Calculations on γ-CsPbI3 (Pnma) with r²SCAN yield a shear modulus (Hill average) of 6.27 GPa, a Young's modulus (Hill average) of 16.15 GPa, a Poisson's ratio (Hill average) of 0.287, a longitudinal speed of sound in a polycrystal of 2.023 km/s and a transverse speed of sound in a polycrystal of 1.105 km/s.
Calculations on rhombohedral TiNi3 (R-3m) with PET-OMat-S (machine-learned potential) yield a shear modulus (Hill average) of 89.17 GPa, a Young's modulus (Hill average) of 232.2 GPa, an energy relative to the I4/mmm structure of -47.38 meV/atom, a Poisson's ratio (Hill average) of 0.302, a longitudinal speed of sound in a polycrystal of 6.283 km/s and a transverse speed of sound in a polycrystal of 3.345 km/s.
With MACE-MPA-0 (machine-learned potential), we obtain for rhombohedral MoPt3 (R-3m) a shear modulus (Hill average) of 78.90 GPa, a Young's modulus (Hill average) of 214.8 GPa, an elastic constant C11 of 370.3 GPa, an elastic constant C12 of 220.9 GPa, an elastic constant C13 of 168.4 GPa and an elastic constant C33 of 471.1 GPa.
With PET-OMat-S (machine-learned potential), we obtain for trigonal TaTi2Si3C6 (P3m1) a shear modulus (Hill average) of 76.02 GPa, a Young's modulus (Hill average) of 199.7 GPa, an elastic constant C11 of 320.0 GPa, an elastic constant C12 of 103.7 GPa, an elastic constant C13 of 104.9 GPa and an elastic constant C33 of 338.6 GPa.
With PET-MAD-S 1.6 (machine-learned potential), we obtain for rhombohedral In2Al3AsBi4 (R3m) a shear modulus (Hill average) of 22.94 GPa, a Young's modulus (Hill average) of 58.70 GPa, an elastic constant C11 of 79.57 GPa, an elastic constant C12 of 28.83 GPa, an elastic constant C13 of 24.17 GPa and an elastic constant C33 of 85.73 GPa.
With r²SCAN, we obtain for orthorhombic RbIn3I4 (Cmmm) a shear modulus (Hill average) of 5.57 GPa, a Young's modulus (Hill average) of 14.83 GPa, a Poisson's ratio (Hill average) of 0.332, a longitudinal speed of sound in a polycrystal of 2.253 km/s and a transverse speed of sound in a polycrystal of 1.130 km/s.
With PET-OMat-S (machine-learned potential), we obtain for tetragonal SrCaNi2O4 (I4/mmm) a shear modulus (Hill average) of 66.26 GPa, a Young's modulus (Hill average) of 162.6 GPa, an elastic constant C11 of 271.2 GPa, an elastic constant C12 of 31.17 GPa, an elastic constant C13 of 23.98 GPa and an elastic constant C33 of 201.5 GPa.
Calculations on CsK2Cl3 (P-3m1) with vdW-DF-cx yield a shear modulus (Hill average) of 8.59 GPa, a Young's modulus (Hill average) of 21.93 GPa, an elastic constant C11 of 26.78 GPa, an elastic constant C12 of 8.47 GPa and an elastic constant C13 of 13.28 GPa.
Calculations on delafossite CuScO2 (R-3m) with SevenNet-l3i5 (machine-learned potential) yield a shear modulus (Hill average) of 39.51 GPa, a Young's modulus (Hill average) of 107.6 GPa, an elastic constant C11 of 177.4 GPa, an elastic constant C12 of 68.92 GPa, an elastic constant C13 of 96.61 GPa and an elastic constant C33 of 369.6 GPa.
Calculations on orthorhombic Co2Cu4AgTi (Pmm2) with EAM (force field) yield a shear modulus (Hill average) of 34.68 GPa, a Young's modulus (Hill average) of 94.98 GPa, a Poisson's ratio (Hill average) of 0.369, a longitudinal speed of sound in a polycrystal of 4.496 km/s, a transverse speed of sound in a polycrystal of 2.047 km/s and an elastic Debye temperature of 290.4 K.
With HSE06+D3, we obtain for orthorhombic CrCl2 (Cmc21) (remark: not the ground state) a shear modulus (Hill average) of 9.21 GPa, a Young's modulus (Hill average) of 23.41 GPa and a Poisson's ratio (Hill average) of 0.271.
With vdW-DF2, we obtain for trigonal InAl5PSb5 (P3m1) a shear modulus (Hill average) of 25.22 GPa, a Young's modulus (Hill average) of 62.74 GPa, an elastic constant C11 of 76.85 GPa, an elastic constant C12 of 24.89 GPa, an elastic constant C13 of 18.94 GPa and an elastic constant C33 of 87.98 GPa.
Calculations on TaMo2 (P63/mmc) with MACE-MPA-0 (machine-learned potential) yield a shear modulus (Hill average) of 52.09 GPa, a Young's modulus (Hill average) of 145.1 GPa, an elastic constant C11 of 310.5 GPa, an elastic constant C12 of 187.5 GPa, an elastic constant C13 of 180.2 GPa and an elastic constant C33 of 310.8 GPa.
Calculations on CoCuAl5 (R3m) with PET-OMat-S (machine-learned potential) yield a shear modulus (Hill average) of 48.43 GPa, a Young's modulus (Hill average) of 125.8 GPa, an elastic constant C11 of 152.7 GPa, an elastic constant C12 of 72.87 GPa, an elastic constant C13 of 69.87 GPa and an elastic constant C33 of 214.3 GPa.
With PBEsol, we obtain for MgHgZn2Se2S2 (Cm) a shear modulus (Hill average) of 20.90 GPa, a Young's modulus (Hill average) of 56.16 GPa, a Poisson's ratio (Hill average) of 0.344, a longitudinal speed of sound in a polycrystal of 4.108 km/s and a transverse speed of sound in a polycrystal of 2.005 km/s.
Calculations on monoclinic Ti5Zn2 (C2/m) with PET-OMat-S (machine-learned potential) yield a shear modulus (Hill average) of 49.00 GPa, a Young's modulus (Hill average) of 127.0 GPa, a Poisson's ratio (Hill average) of 0.296, a longitudinal speed of sound in a polycrystal of 5.592 km/s, a transverse speed of sound in a polycrystal of 3.013 km/s and an elastic Debye temperature of 395.2 K.
With MACE-MPA-0 (machine-learned potential), we obtain for orthorhombic Mo4IrPt2Ni (Amm2) a shear modulus (Hill average) of 96.66 GPa, a Young's modulus (Hill average) of 258.1 GPa, a Poisson's ratio (Hill average) of 0.335, a longitudinal speed of sound in a polycrystal of 5.186 km/s, a transverse speed of sound in a polycrystal of 2.583 km/s and an elastic Debye temperature of 352.4 K.
Calculations on tetragonal AgIn3Sb2Te2 (P-4m2) with r²SCAN yield a shear modulus (Hill average) of 17.66 GPa, a Young's modulus (Hill average) of 46.71 GPa, an elastic constant C11 of 73.65 GPa, an elastic constant C12 of 24.02 GPa, an elastic constant C13 of 35.78 GPa and an elastic constant C33 of 56.97 GPa.
With MACE-MPA-0 (machine-learned potential), we obtain for rhombohedral In3IrO6 (R-3) a shear modulus (Hill average) of 45.65 GPa, a Young's modulus (Hill average) of 123.2 GPa, an elastic constant C11 of 203.7 GPa, an elastic constant C12 of 100.7 GPa, an elastic constant C13 of 110.3 GPa and an elastic constant C33 of 177.4 GPa.
Experimentally, VPd3 (I4/mmm) has a shear modulus of 75.5 GPa (ultrasonic sound velocities at 10 MHz). With MACE-MPA-0 (machine-learned potential), we obtain for hexagonal VPd3 (P63/mmc) a shear modulus (Hill average) of 54.40 GPa, a Young's modulus (Hill average) of 146.4 GPa, an elastic constant C11 of 274.9 GPa, an elastic constant C12 of 127.9 GPa, an elastic constant C13 of 95.10 GPa and an elastic constant C33 of 245.0 GPa.
With r²SCAN, we obtain for rhombohedral Nb2AuAl3 (R-3m) (cell parameters taken from Nb2NiAl3) a shear modulus (Hill average) of 144.5 GPa, a Young's modulus (Hill average) of 358.6 GPa, an elastic constant C11 of 394.4 GPa, an elastic constant C12 of 112.3 GPa, an elastic constant C13 of 147.6 GPa and an elastic constant C33 of 487.7 GPa.
Calculations on tetragonal Ti2TaAl (P4/mmm) with PET-OMat-S (machine-learned potential) yield a shear modulus (Hill average) of 39.43 GPa, a Young's modulus (Hill average) of 106.6 GPa, an elastic constant C11 of 136.9 GPa, an elastic constant C12 of 128.2 GPa, an elastic constant C13 of 100.5 GPa and an elastic constant C33 of 151.2 GPa.
Calculations on orthorhombic CoSnAl2 (Cmcm) with MACE-MPA-0 (machine-learned potential) yield a shear modulus (Hill average) of 41.71 GPa, a Young's modulus (Hill average) of 110.8 GPa, a Poisson's ratio (Hill average) of 0.328, a longitudinal speed of sound in a polycrystal of 5.225 km/s, a transverse speed of sound in a polycrystal of 2.643 km/s and an elastic Debye temperature of 349.3 K.
Calculations on HgZnSeTe (P1) (P1 order with 58% unlike pairs) with Stillinger-Weber (force field) yield a shear modulus (Hill average) of 21.59 GPa, a Young's modulus (Hill average) of 57.48 GPa, a highest zone-centre vibration of the computed cell of 304.0 cm⁻¹, an energy relative to the Cc order of 3.841 meV/atom, a Poisson's ratio (Hill average) of 0.331 and a longitudinal speed of sound in a polycrystal of 3.494 km/s.